Computed values

## Ca3SnF2 in No. 63
WC results
volume: 22.5 Å³ per atom

## zincblende indium mononitride
r2SCAN+D4 results
volume: 15.5 Å³ per atom
measured: InN (P63mc): volume 15.39 Å³/atom (diffraction)